Calculations on trigonal GaAl2N3 (space group P3m1) with CHGNet 0.3.0+D3(BJ) (machine-learned potential) (remark: without LO-TO splitting) yield a highest-frequency Γ mode without LO–TO splitting of 718 1/cm.

With PET-OMat-S (machine-learned potential), we obtain for tetragonal Sc6GaAlC2 (space group P4/mmm) (remark: without LO-TO splitting) a highest-frequency Γ mode without LO–TO splitting of 563 1/cm.

With PBEsol, we obtain for hexagonal LuGaO3 (space group P63/mmc) (+1% biaxial strain in the (0001) plane) (remark: without LO-TO splitting) a highest-frequency Γ mode without LO–TO splitting of 709 1/cm.

Calculations on rhombohedral Bi2Te3 (space group R-3m) (+1.6% biaxial strain in the (0001) plane, other dimensions held) with PBE+D3(BJ) (remark: without LO-TO splitting) yield a highest-frequency Γ mode without LO–TO splitting of 135 1/cm. In experiments on unstrained Bi2Te3 (R-3m), the highest zone-centre phonon is 132.1 cm⁻¹ (Raman).

With SevenNet-l3i5+D3(BJ) (machine-learned potential), we obtain for AgBiO2 (space group P4mm) (remark: without LO-TO splitting) a highest-frequency Γ mode without LO–TO splitting of 390 1/cm.

With r2SCAN, we obtain for hexagonal Cu3Sn (space group P63/mmc) (+3% uniaxial strain along [1-100]) (remark: doubtful: the k-mesh, or the interpolation on it, may be too coarse; without LO-TO splitting) a highest-frequency Γ mode without LO–TO splitting of 224 1/cm.

With PBEsol, we obtain for trigonal Cd4SeTe3 (space group P3m1) (remark: without LO-TO splitting) a highest-frequency Γ mode without LO–TO splitting of 183 1/cm.

With PBE, we obtain for tetragonal YNbO2Se2 (space group P-4m2) (remark: without LO-TO splitting) a highest-frequency Γ mode without LO–TO splitting of 312 1/cm.